DFT results

Crystal	Symmetry	System	measured	Theory	Remark	Result
cubic perovskite LAO	-	-2% uniaxial strain along [110]	-	PBE	doubtful	harmonic mean of the directional hole effective masses 0.923 mₑ
tetragonal ZrTi₂N₃	I4/mmm, No. 139	-2% biaxial strain in the (001) plane	-	PET-MAD-S 1.6 (machine-learned potential)	-	atomic volume 10.2 Å³ per atom
monoclinic NbVNi₆	C2/m, No. 12	-2% uniaxial strain along [001]	-	PBE	-	theoretical band gap 0.00 eV
CoAg3	P-6m2	-	-	PBE	-	near-Fermi-level density of states (DOS, window half-width ≈ 0.2 eV) 0.758 states/eV per atom; average vF 4.197 10⁵ m/s; spin polarization around the Fermi energy -61.35 %; maximum spin magnetic moment on a single atom 1.929 μ_B
hexagonal Ir₁₁Ni	P-6m2, No. 187	-	-	LDA (VWN)	-	near-Fermi-level density of states (DOS, window half-width ≈ 0.4 eV) 1.297 states/eV per atom
monoclinic Rb₂AuCuO₂	C2/m, No. 12	-	-	r2SCAN	-	atomic volume 25.5 Å³ per atom
GeSb₂STe₃	-	atomically thin sheet, -0.8% uniaxial strain along a shortest lattice vector	-	HSE06	-	theoretical direct gap Eg,dir 0.746 eV
cubic iron palladium (FePd)	Pm-3m, No. 221	at 1.5 GPa	Fe0.5Pd0.5 (alloy, Fm-3m) at ambient pressure: saturation moment per atom = 1.604 μB	LDA	not the ground state	total magnetic moment per atom 1.66 μB/atom
monoclinic MgCdZn₂O₄	Cm, No. 8	-	-	MACE-MPA-0 (machine-learned potential)	-	bulk modulus B 107 GPa
Ir2GeSi2	I4/mmm	+1.5% biaxial strain in the (001) plane	-	r2SCAN	-	theoretical band gap 0.00 eV
tetragonal HgGeF₆	P4/mmm, No. 123	-	-	PBE+D3(BJ)	-	ΔHf -1.78 eV atom⁻¹
hexagonal HfZrN₂	P-6m2, No. 187	+0.5% uniaxial strain along [1-100]	-	PBE	-	unit-cell parameter a 3.184 Å; lattice parameter c 5.467 Å; density 10.33 g/cc; avg. NN distance rNN 2.280 Å; d_min(N–first shell) 2.274 Å; longest N–neighbour distance in the first coordination sphere 2.306 Å
monoclinic HfPtSe₂Te₂	P2/m, No. 10	-	-	r2SCAN	-	atomic volume 27.0 Å³ per atom
tetragonal zirconium silicon telluride (ZrSiTe)	P4/nmm, No. 129	+1% biaxial strain in the (100) plane, other dimensions held	-	PBE+D3(BJ)	-	lowest zone-center optical phonon frequency (negative if imaginary) 87.23 1/cm
hexagonal MoSSe	P-6m2, No. 187	-0.8% uniaxial strain along [1-100]	MoSSe (P3m1): band gap = 1.96 eV (film, 1 layer, 13 K, scanning tunnelling spectroscopy)	GW (G0W0 from PBEsol)	-	theoretical band gap 1.06 eV
Al3Ti2N3O4	I-4m2	at 8 GPa	-	PBEsol	-	atomic volume 10.3 Å³ per atom